Experimentally, unstrained Al2Cu (I4/mcm) has a volume of 14.96 Å³/atom (diffraction). At the PBEsol+D3(BJ) level, fluorite-type Al2Cu (-3% (001) biaxial strain) shows a volume of 14.7 Å^3/atom.

At the PBEsol level, calcite-type GaBO3 (+2.4% (0001) biaxial strain) (remark: doubtful: two programs disagree under PBEsol) shows a ΔE vs. the undeformed cell of 14.31 meV atom⁻¹.

According to PBEsol, Br3 Cl3 Os1 Tl2 [Fmm2] has a volume of 26.7 Å^3/atom.

According to PBEsol, Ag2 Co3 Eu1 [P6/mmm] (remark: doubtful) has a N(E) within ~0.2 eV of E_F of 1.977 states/eV per atom and a near-E_F spin polarization of 21.07 %.

According to WC, Cd1 Mg2 O4 Zn1 [P4/mmm] (remark: doubtful: it includes the strain energy of another functional's geometry) has a formation energy from the elements of -1.88 eV per atom.

Experimentally, CoPt (P4/mmm) has a = 2.691, c = 3.684 Å (diffraction). Experimentally, CoPt (phase not stated) has a density of 15.7 g/cm³ (X-ray density). At the PBE level, L10 CoPt [P4/mmm] (ISPIN = 1) shows a length of lattice vector a of 2.682 Å, a unit-cell parameter c of 3.629 Å, a mass per unit volume of 16.16 g cm⁻³ and a mean nearest-neighbour (NN) spacing of 2.625 Å.

At the rev-vdW-DF2 level, O2 Sn1 Zn1 [P4/nmm] (remark: without LO-TO splitting) shows a highest Γ-point phonon frequency of 561 cm⁻¹.

According to PBEsol, a freestanding sheet of Se2 Sn1 has a formation energy from the elements of -0.33 eV per atom.

At the r²SCAN level, Mo3 Nb1 W1 [Fmm2] (-1% (001) biaxial strain) shows a N(E) within ~0.2 eV of E_F of 0.462 states/eV per atom.

At the r²SCAN level, Li1 O1 Se1 Y1 [P3m1] shows a m_h* (harmonic average over directions) of 0.634 mₑ.

At the r2SCAN+rVV10 level, O6 Pb1 Ru2 Sr1 [I-42m] shows a magnetic moment of 0.40 Bohr magnetons per atom.

According to PBE, GeZr2O6 [C2] (+1.5% uniaxial strain along [001]) has an electron band mass of 0.72 mₑ.

According to PBE, SnSi4Ge5 [R3m] has a N(E) within ~0.2 eV of E_F of 0.057 states/eV per atom.

At the r²SCAN level, Ge1 Pb2 Sn2 [Imm2] shows a formation energy from the elements of 0.15 eV per atom.

According to PBEsol, Mg1 O6 Sn2 Zn1 [Pm] (uniaxially strained by +0.5% along [010]) has a volume of 11.8 Å^3/atom.

At the SevenNet-l3i5 (machine-learned potential) level, O6 Se1 W1 [P4mm] shows a θ_D from elastic constants of 427.1 K.

In experiments on unstrained Au1 Cu1 Sn2 (P-3m1), a = 4.26, c = 5.269 Å (single crystal, X-ray diffraction). At the PBE level, Au1 Cu1 Sn2 [P-3m1] (-1.6% (10-10) biaxial strain) shows a unit-cell parameter c of 5.250 Å, a mass per unit volume of 9.752 g cm⁻³, a mean nearest-neighbour (NN) spacing of 2.694 Å, a min. Cu–1NN distance of 2.625 Å, a longest Cu–X distance (X = first-shell neighbor) of 2.782 Å and a (10-10) out-of-plane strain of 2.030 %.

At the EAM (force field) level, Mo1 Ta1 W1 [Fmm2] shows a volume of 16.4 Å^3/atom.

At the PBEsol level, La1 Nb1 O8 Si2 [I-4m2] (+0.8% (100) biaxial strain) shows a ΔE vs. the undeformed cell of 1.910 meV atom⁻¹ and an average in-plane stress (σ_xx + σ_yy)/2 (tensile > 0) of 3.551 GPa.

At the PBEsol+D3(BJ)+SOC level, Be4 Br3 I5 [P1] shows a m_h* (harmonic average over directions) of 0.898 mₑ.

According to PBE+D3(BJ), Nb1 Sn1 Te4 [P-3m1] (constrained to the VSnTe4 lattice) has a N(E) within ~0.4 eV of E_F of 0.619 states/eV per atom.

According to PBE, Mg1 N2 Sn1 [P3m1] has a volume of 14.4 Å^3/atom.

At the PBEsol level, Cr5 I4 P4 [P3m1] (+3% biaxial (0001) strain at constant perpendicular cell length) shows a mean nearest-neighbour (NN) spacing of 2.476 Å, a min. Cr–1NN distance of 2.330 Å and a longest Cr–X distance (X = first-shell neighbor) of 2.766 Å.

At the HSE06@PBE level, In4 Mg1 O8 Zn1 [F-43m] shows a theoretical bandgap of 2.97 eV.

When Rb2Te (phase not stated) at ambient pressure is measured, the band gap is 3.3 eV. At the vdW-DF-cx level, Rb2Te [P63/mmc] (at 4.5 GPa) shows a theoretical bandgap of 2.12 eV.

At the MACE-MPA-0 (machine-learned potential) level, Ba2 O6 Pb1 Zr1 [P4/mmm] shows a C44 of 57.91 GPa.

According to LDA, Si1 Ti1 [Cmmm] (uniaxially strained by -1.6% along [001]) has a lowest Γ-point phonon frequency excluding acoustic modes (imaginary reported as negative) of 151.7 cm⁻¹.

According to PBEsol, Ca2 F6 Pb1 [P-3m1] has a formation energy from the elements of -3.40 eV per atom.

At the GFN1-xTB (tight binding) level, MoSSe [P3m1] (remark: doubtful: it relaxed to a cell whose proportions differ from the given one's by over 8%) shows a volume of 18.9 Å^3/atom.

Experiment gives unstrained ErSb (Fm-3m) a volume of 28.46 Å³/atom (diffraction). According to SevenNet-l3i5 (machine-learned potential), rock-salt ErSb (-2% (111) biaxial strain) has a volume of 28.7 Å^3/atom.

According to r2SCAN+D3(BJ), Ge1 O4 Si1 [P-6m2] has a volume of 18.6 Å^3/atom.

At the PBEsol level, β-tridymite SiO2 (remark: doubtful) shows a m_h* (harmonic average over directions) of 1.458 mₑ.